Calculated properties

Hf2TiN3 [Immm], (010) surface, 4.5 Å film by r²SCAN+rVV10 → density of states within about 0.2 eV of the Fermi level 0.547 states/eV per atom
GaP [I-4m2], As substituting for P, under +2.4% of biaxial strain in the (001) plane, 1 in 16 by HSE06@PBE → calculated widest gap near the Fermi level 1.941 eV, calculated gap between filled and empty levels 1.941 eV [measured: undoped GaP (zincblende, F-43m): band gap = 2.25 eV (300 K)]
AgKBr2 [P-3m1], (10-10) facet, 3.7 Å thick by HSE06@PBE → calculated band gap 3.59 eV
ordered Sc0.5In0.5N [R-3m], (11-20) facet, 6.5 Å thick by DFT-PBEsol → mean distance to the nearest neighbour 2.118 Å, distance between the film's outermost nuclei 4.795 Å, shortest distance between two atoms 2.052 Å
Ni3CoSi8 [Pmmm], Pt_Ni (site 2 of 2), on 1 of 6 sublattice sites by DFT-PBE (remark: doubtful: it includes the strain energy of another functional's geometry) → substitution energy 0.05 eV
Ag3O4 [P2_1/c], (010) facet, 13.8 Å thick by DFT-PBEsol → density of states within about 0.2 eV of the Fermi level 0.577 states/eV per atom
GaInNAs [R3m] by PET-MAD-S 1.6 (machine-learned potential) → shear modulus (Hill average) 21.02 GPa, Young's modulus (Hill average) 57.76 GPa, elastic constant C11 84.43 GPa, elastic constant C12 57.06 GPa, elastic constant C13 69.45 GPa, elastic constant C33 178.9 GPa
Sn6W2Mo [C222] by DFT-r2SCAN → calculated band gap 0.20 eV
CdTe by DFT (LDA) → lattice constant a 6.409 Å, density 6.057 g/cm³, mean distance to the nearest neighbour 2.775 Å, mean distance from Cd to its 4 nearest neighbours 2.775 Å [measured: a = 6.482 Å (zincblende, 298 K), density = 5.86 g/cm³ (300 K)]
Si by GFN1-xTB (tight binding) → volume 22.0 Å³/atom [measured: volume = 20.02 Å³/atom (298 K, diffraction)]
Mo2ZrO8 [P-3m1] by PBE+D3(BJ) → calculated smallest direct gap 3.231 eV
Nb2W5TaC6 [Pm] by DFT-PBEsol → formation energy -0.25 eV/atom
PdPtSi2 [Pmc2_1], (010) facet, 6.0 Å thick by DFT-PBE (remark: doubtful: it includes the strain energy of another functional's geometry) → surface energy 1.95 J/m2
CdCaC2O6 [R-3] by DFT-PBEsol → density 3.823 g/cm³, mean distance to the nearest neighbour 1.500 Å, lattice constant a 4.986 Å, lattice constant c 16.49 Å, mean distance from Ca to its 6 nearest neighbours 2.342 Å, mean distance from Cd to its 6 nearest neighbours 2.305 Å
Fe7Co4Ni3 [P4/mmm], Zn substituting for Fe (site 3 of 4), 14.3% Zn by DFT-PBEsol → density of states within about 0.4 eV of the Fermi level 0.943 states/eV per atom, spin polarisation near the Fermi level -62.80 %, net spin moment of the cell 24.83 μB, largest spin moment on one atom 2.764 μB
rock-salt YBi [Fm-3m], (001) surface, 9.4 Å film by DFT-r2SCAN (remark: doubtful: it includes the strain energy of another functional's geometry) → surface energy 0.53 J/m2